HgF in I4/mmm by r2SCAN0 -> calculated least direct gap 4.77 eV
L12-ordered Pt₃Co by GGA-PBEsol -> bulk modulus 266 GPa
orthorhombic PtGe by GGA-PBEsol -> volume 16.2 Å³/atom; vs expt.: volume 16.14 Å³/atom (diffraction)
BaTe₄O₉ in C2/c by r2SCAN0 (remark: of the electrons alone, at long wavelengths) -> refractive index 1.92, birefringence 0.163
HoN in Fm-3m by SCAN -> formation energy -2.01 eV/atom; vs expt.: formation enthalpy -356 kJ/mol (rock salt)
Cr₂O₃ in R3̄c by r2SCAN+D3 (remark: the highest of several in any direction; with HSE06's ε∞) -> LO phonon at Γ 754 cm⁻¹
Mn₂BaAs₂ in I4/mmm by rev-vdW-DF2 -> longitudinal speed of sound 3.97 km/s, transverse speed of sound 2.31 km/s, Debye temperature 273 K; vs expt.: Debye temperature 246 K (tetragonal ThCr2Si2-type, calorimetric, low-temperature heat capacity)
PbO in P4/nmm by r2SCAN+rVV10 (remark: of the electrons alone, at long wavelengths) -> refractive index 2.47, birefringence 0.109; vs expt.: refractive index 2.61 (litharge, average index), size of the birefringence 0.13 (litharge, at 671 nm, ordinary minus extraordinary index, Li light)